Computed values

Calculations on (Ga, Ta) co-doped anatase TiO2 (2 Ga_Ti + 2 Ta_Ti in 8 f.u.) (lowest-energy arrangement identified, zero stress, space group C2/m, ideal anatase cell setting with a ≤ b) with r2SCAN+rVV10 (remark: not checked against measurements) yield a lattice constant a of 3.778 Å, a lattice constant b of 3.797 Å, a lattice constant c of 9.773 Å, a volume per formula unit of 35.04 Å³ and a largest deviation of a cell angle from 90° of 0.1 degrees.

With GGA-PBEsol, we obtain for cubic rocksalt (B1) AlN with zinc and zirconium substituting 12.5% and 12.5% of the cations, respectively (fully relaxed, single Al36Zn6Zr6N48 SQS) (remark: not checked against measurements) a lattice constant a of 4.174 Å.

With GGA-PBEsol, we obtain for zincblende Al0.75Sc0.25N with 18.8% Ti and 6.25% charge-compensating vacancies on the cation sublattice (fully relaxed, single Al24Sc12Ti9N48 SQS) (remark: not checked against measurements) a lattice constant a of 4.533 Å.

Calculations on zinc blende GaN with Ca on 16.7% of the cation sites and Hf on 16.7% of the cation sites (stress-free, one quasi-random Ga32Ca8Hf8N48 cell) with r²SCAN (remark: not checked against measurements) yield a lattice constant a of 4.695 Å.

Calculations on a random substitutional Al0.917Zn0.083 alloy with the fcc structure with r²SCAN yield a lattice constant a of 3.987 Å, a mean Al-Al bond length of 2.821 Å, a mean Al-Zn bond length of 2.810 Å and a mean Zn-Zn bond length of 2.819 Å.

With r²SCAN, we obtain for Si-doped wurtzite AlN with Si on 6.25% of cation sites and charge-compensating vacancies on 2.08% of cation sites (film orientation (0001), +1% biaxial strain, Al44Si3N48 simulation cell, one quasi-random structure) (remark: not checked against measurements) a lattice constant a of 3.129 Å and a lattice constant c of 4.945 Å.

Calculations on SrTiO3 perovskite with 1 Ca on Ti sites and 1 oxygen vacancy per 8 f.u. (lowest-energy configuration found, zero stress, space group P1, pseudocubic axes with a ≤ b ≤ c) with r2SCAN+rVV10 (remark: not checked against measurements) yield a lattice constant a of 3.908 Å, a lattice constant b of 3.949 Å, a lattice constant c of 3.959 Å, a volume per formula unit of 61.09 Å³, a mean bond angle at the anions that join octahedra of 168.1 degrees and a largest deviation of a cell angle from 90° of 0.3 degrees.

Calculations on the 8-formula-unit anatase TiO2 cell containing 1 substitutional La_Ti and 1 interstitial Li_i (most stable arrangement identified, P1 cell fully relaxed at 0 GPa, ideal anatase axis convention with a ≤ b) with DFT-LDA (remark: not checked against measurements) yield a lattice constant a of 3.761 Å, a lattice constant b of 3.838 Å, a lattice constant c of 10.158 Å, a volume per formula unit of 36.66 Å³ and a largest deviation of a cell angle from 90° of 0.2 degrees.

With GGA-PBEsol, we obtain for wurtzite AlN with 25% Be and 25% Si on the cation sublattice (fully relaxed, single Al24Be12Si12N48 SQS) (remark: not checked against measurements) a lattice constant a of 3.005 Å and a lattice constant c of 4.833 Å.

Calculations on polar orthorhombic (Pca21) HfO2 with Y on 6.25% of the cation sites and compensating vacancies on 1.56% of the O sites ((111) film at -1% biaxial strain, one quasi-random Hf30Y2O63 cell) with r²SCAN (remark: not checked against measurements) yield a lattice constant a of 5.232 Å, a lattice constant b of 5.029 Å and a lattice constant c of 5.080 Å.

With r²SCAN, we obtain for ZrBe2 intermetallic in P6/mmm, #191 (remark: the lattice has imaginary phonons at 295 K in one or more functionals) a lattice constant a of 3.816 Å and a lattice constant c of 3.248 Å. Experiment gives ZrBe2 (P6/mmm) a = 3.82, c = 3.24 Å (AlB2 type, X-ray diffraction).

Calculations on wurtzite Al0.67Sc0.33N with B on 8.33% of the cation sites ((0001) film at +1% biaxial strain, one quasi-random Al28Sc16B4N48 cell) with r2SCAN+rVV10 (remark: not checked against measurements) yield a lattice constant a of 3.278 Å and a lattice constant c of 4.856 Å.

With r²SCAN, we obtain for layered hexagonal AlN alloyed with Lu (33.3% of the cation sublattice), flat layers imposed (epitaxially strained to the (0001) plane of the wurtzite phase at -3% biaxial strain, single Al32Lu16N48 SQS) (remark: not checked against measurements) a lattice constant a of 3.216 Å and a lattice constant c of 5.190 Å.

With r²SCAN, we obtain for lithium copper silicide (LiCu2Si) in Fm-3m, #225 a lattice constant a of 5.6996 Å. Measurements on it find a = 5.776 Å (diffraction).

With r2SCAN+rVV10, we obtain for wurtzite AlN with 8.33% Be and 8.33% Si on the cation sublattice (fully relaxed, single Al40Be4Si4N48 SQS) (remark: not checked against measurements) a lattice constant a of 3.071 Å and a lattice constant c of 4.922 Å.

Calculations on Hf-doped wurtzite Al0.75Sc0.25N with Hf on 6.25% of cation sites and charge-compensating vacancies on 2.08% of cation sites (fully relaxed, single Al32Sc12Hf3N48 SQS) with r2SCAN+rVV10 (remark: not checked against measurements) yield a lattice constant a of 3.274 Å and a lattice constant c of 4.925 Å.